Simulation summary

## perovskite BiInO<sub>3</sub> in Pna2<sub>1</sub>, (010) surface, 11.3 Å film
HSEsol results
computed min. direct gap: 3.717 eV

## monoclinic HfO2 in P21/c, (100) surface, 5.0 Å film
HSE results
computed min. direct gap: 5.272 eV
experiment: bulk HfO2 (monoclinic, P21/c): smallest direct gap = 5.61 eV (powder, 300 K, diffuse reflectance)

## Cd<sub>4</sub>HgS<sub>4</sub>Se in R3m
HSE results
computed min. direct gap: 1.337 eV

## SrNiO<sub>3</sub> in P6<sub>3</sub>mc, (10-10) surface, 4.6 Å film
HSE results
computed min. direct gap: 3.345 eV

## SrS<sub>3</sub> in P-42<sub>1</sub>m, (100) surface, 16.6 Å film
GW (G₀W₀@r²SCAN) results
computed min. direct gap: 3.216 eV

## HfP<sub>2</sub>O<sub>6</sub>F<sub>2</sub> in P-3m1, free-standing 2D crystal, 3 layers
r²SCAN+D3(BJ)-ATM results
computed min. direct gap: 5.514 eV

## 1T-SnSSe, free-standing 2D crystal, 2 layers
DFT-LDA results
computed min. direct gap: 1.104 eV

## LuBiO<sub>3</sub> in Pnma
HISS+SOC results
computed min. direct gap: 4.071 eV
hole effective mass (harmonic mean over directions): 1.587 m₀

## SrAu<sub>2</sub>SiSe<sub>4</sub> in I222
r²SCAN results
computed min. direct gap: 1.647 eV

## WSTe in P6<sub>3</sub>mc
GGA-PBEsol results
computed min. direct gap: 1.514 eV

## Ba<sub>2</sub>BiNbO<sub>6</sub> in C2/m, (010) surface, 6.0 Å film
GGA-PBEsol results
computed min. direct gap: 3.097 eV
experiment: Ba2BiNbO6 (double perovskite, R-3): smallest direct gap = 3.24 eV (film, UV-vis transmission and reflection)

## CsRbPdSe2 in Imm2, (010) surface, 15.2 Å film
HSE12 results
computed min. direct gap: 2.148 eV

## CdHg<sub>4</sub>Te<sub>5</sub> in Imm2
HSE results
computed min. direct gap: 0.171 eV
experiment: CdHg4Te5 (alloy, F-43m): band gap = 0.15 eV (295 K, standard empirical value)

## MgAg<sub>2</sub>GeS<sub>4</sub> in I-4, (100) surface, 11.3 Å film
GGA-PBEsol results
computed min. direct gap: 1.441 eV

## chalcopyrite ZnSnN<sub>2</sub> in I-42d, (110) surface, 6.7 Å film
r²SCAN+SOC results
computed min. direct gap: 0.843 eV

## RbLiBr<sub>2</sub> in P4/nmm, (100) surface, 10.0 Å film
HSE results
computed min. direct gap: 5.424 eV

## Mg<sub>2</sub>Zn<sub>3</sub>Se<sub>2</sub>Te<sub>3</sub> in R3m, (11-20) surface, 6.4 Å film
HISS+SOC results
computed min. direct gap: 2.953 eV

## MgPb<sub>2</sub>S<sub>2</sub>Se in P3m1
DFT-LDA results
computed min. direct gap: 0.566 eV

## Ge<sub>4</sub>Se<sub>3</sub>Te in P2<sub>1</sub>/m, free-standing 2D crystal, 1 layer
HSE results
computed min. direct gap: 1.594 eV

## Pb5Sn2S7 in P-1, (010) surface, 13.0 Å film
HSE12s results
computed min. direct gap: 1.307 eV

## MgCd<sub>2</sub>S<sub>2</sub>Te in P3m1, (11-20) surface, 8.5 Å film
HSE results
computed min. direct gap: 2.398 eV

## InAl<sub>2</sub>As<sub>3</sub> in Pmn2<sub>1</sub>, (010) surface, 12.4 Å film
HISS results
computed min. direct gap: 2.212 eV

## FePTe in P2<sub>1</sub>/c
HSE results
computed min. direct gap: 1.851 eV

## In<sub>2</sub>Al<sub>3</sub>Sb<sub>5</sub> in I-4m2, (100) surface, 6.7 Å film
HISS results
computed min. direct gap: 1.160 eV

## Cd<sub>5</sub>S<sub>3</sub>Te<sub>2</sub> in R3m, (11-20) surface, 6.4 Å film
HSE results
computed min. direct gap: 2.350 eV

## ilmenite ZnSnO<sub>3</sub>, (0001) surface, 4.7 Å film
GGA-PBEsol results
computed min. direct gap: 2.490 eV
experiment: bulk ZnSnO3 (R-3): band gap = 3.7 eV (powder, optical absorption)

## Pb<sub>2</sub>STe in R3m, (11-20) surface, 10.6 Å film
r²SCAN results
computed min. direct gap: 1.601 eV

## SrCaI<sub>4</sub> in P2/m, free-standing 2D crystal, 2 layers
DFT-LDA results
computed min. direct gap: 3.765 eV

## Hf<sub>2</sub>SSe<sub>3</sub> in P2<sub>1</sub>/m, free-standing 2D crystal, 1 layer
r²SCAN+D3(BJ) results
computed min. direct gap: 1.086 eV
experiment: bulk Hf2SSe3 (alloy, P-3m1): band gap = 1.35 eV (300 K, optical absorption edge)

## MgTe in R-3m
GW (G₀W₀@r²SCAN) results
computed min. direct gap: 3.605 eV
experiment: MgTe (F-43m): band gap = 3.5 eV (quoted in the Experimental column of Table 1)

## LaScNiP2 in P63mc
r²SCAN+rVV10 results
remark: doubtful: the gap is so narrow that the bands may be crossed or inverted
computed min. direct gap: 0.368 eV

## TlGaO2 in Ima2
HISS results
computed min. direct gap: 3.835 eV